Calculated properties

| Compound | Space group | Case | Method | Cell volume per atom [Å^3/atom] | lab value |
|---|---|---|---|---|---|
| Na2 Pt3 Te4 | No. 69 | - | PET-MAD-S 1.6 (machine-learned potential) | 26.7 | - |
| As2SSe2 | R-3m | -3% biaxial strain in the (0001) plane | r2SCAN+D3(BJ) | 21.2 | - |
| Ag2 Al2 S1 Se3 | No. 5 | +3.6% uniaxial strain parallel to [100] | DFT (r2SCAN) | 23.9 | - |
| Ag2 P4 Sr3 Zn2 | No. 164 | - | PET-OMat-S (machine-learned potential) | 22.7 | - |
| Al2 As1 Ga2 Sb3 | No. 156 | (11-20) in-plane biaxial strain of +1% | PET-MAD-S 1.6 (machine-learned potential) | 28.1 | - |
| Cd2 Mg1 O5 Zn2 | No. 160 | (10-10) in-plane biaxial strain of -1% | DFT (PBEsol) | 13.3 | - |
| Cd1 In2 Pt9 | No. 164 | - | MS-PBEl | 15.8 | - |
| Nb3Rh | Pm-3n | +1.5% biaxial strain in the (001) plane | HSE12+SOC | 17.1 | unstrained Nb3Rh (Pm-3n): volume 16.73 Å³/atom (diffraction) |
| zinc-blende CdS | F-43m | +1% uniaxial strain along [001] | rVV10 | 26.3 | unstrained CdS (F-43m): volume 24.81 Å³/atom (diffraction) |
| beta-Ga2O3 | No. 12 | (001) in-plane biaxial strain of -2% | SevenNet-l3i5 (machine-learned potential) | 10.7 | unstrained Ga2O3 (C2/m): volume 10.44 Å³/atom (273 K, diffraction) |
| Al1 Ca1 Y1 Zn1 | No. 99 | - | SOGGA | 23.1 | - |
| Ag2 Ca1 S4 Si1 | No. 23 | - | DFT (PBEsol) | 20.4 | - |
| Hf3 Pt2 | No. 164 | - | DFT (PBEsol) | 20.5 | - |
| N4 O2 Ti3 Zr1 | No. 8 | - | r2SCAN+rVV10 | 11.5 | - |
| Al2 Ga4 In1 P7 | No. 160 | - | PET-OMat-S (machine-learned potential) | 21.6 | - |
| frankdicksonite (BaF2) | - | (110) in-plane biaxial strain of -0.8% | optB88-vdW | 19.6 | unstrained BaF2 (Fm-3m): volume 19.86 Å³/atom (diffraction) |